Computed values

compound, symmetry, system, method, result, observed
HgSe, Cmc21, -, HISS, average volume per atom 29 A^3/atom, HgSe (F-43m): volume 28.07 Å³/atom (diffraction)
ordered Sn0.1Ge0.3Si0.6, Imm2, +1.5% biaxial strain in the (100) plane, GFN1-xTB (tight binding), lowest zone-center optical phonon frequency (negative if imaginary) 43.85 cm^-1, -
TaMoInC, P-6m2, -, PBEsol, bulk elastic modulus 185 GPa, -
ilmenite-type lithium niobate, R-3, +1% biaxial strain in the (0001) plane, PET-OMat-S (machine-learned potential), ΔE vs. the undeformed cell 1.984 meV atom⁻¹; average of the two in-plane principal stresses (tension taken as positive) 2.738 GPa, -